Calculated properties

orthorhombic NbMo2Pt2Al4 [C222], at 4 GPa by SG4 → average volume per atom 15.0 Å³ per atom
monoclinic Ag2CdGeSe3Te [Cm], +1% uniaxial strain along [100] by hybrid DFT (HSE06) → average volume per atom 28.1 Å³ per atom
In2AlAs2Sb [P-3m1] by DFT (r2SCAN) → average volume per atom 23.0 Å³ per atom
monoclinic Ca2ZnNSb [P21/m] by PET-OMAD-S (machine-learned potential) → average volume per atom 21.2 Å³ per atom
rhombohedral YZnPS [R-3m] by rev-vdW-DF2 → average volume per atom 21.7 Å³ per atom
monoclinic CoFe8Pd3 [P2/m] by DFT-PBEsol → average volume per atom 12.2 Å³ per atom
rhombohedral Cd2Zn2S3Se [R3m] by Stillinger-Weber (force field) → average volume per atom 23.1 Å³ per atom
tetragonal ScAlTa2O8 [I-4] by SevenNet-l3i5 (machine-learned potential) → average volume per atom 10.5 Å³ per atom
cubic LiTaO3 [Fd-3m] by LAK → average volume per atom 14.0 Å³ per atom; vs measured: LiTaO3 (R3c): volume 10.56 Å³/atom (diffraction)
monoclinic PdSBr [C2/m], -1.5% biaxial strain in the (001) plane by rev-vdW-DF2 → average volume per atom 22.6 Å³ per atom
monoclinic C3H9ClSn [P21/m] by r²SCAN+D3(BJ) → average volume per atom 11.6 Å³ per atom
monoclinic C10H10Br4 [P21/c], at 4 GPa by MACE-MPA-0+D3(BJ) (machine-learned potential) → average volume per atom 11.3 Å³ per atom; vs measured: C10H10Br4 (P21/c) at ambient pressure: volume 12.87 Å³/atom (298 K, diffraction)
kotulskite (PdTe) [P63/mmc] by hybrid DFT (HSE06) → average volume per atom 21.3 Å³ per atom; vs measured: volume 21.17 Å³/atom (diffraction)
tetragonal Ba4Ge [I4/m] by DFT-PBEsol → average volume per atom 46.4 Å³ per atom
cubic Ca3WO6 [Fm-3m], at 3 GPa by DFT (r2SCAN) → average volume per atom 13.5 Å³ per atom; vs measured: Ca3WO6 (P21/c) at ambient pressure: volume 12.91 Å³/atom (diffraction)
triclinic HfZr2S5Te [P1], +1% biaxial strain in the (001) plane by r²SCAN+D3(BJ) → average volume per atom 24.9 Å³ per atom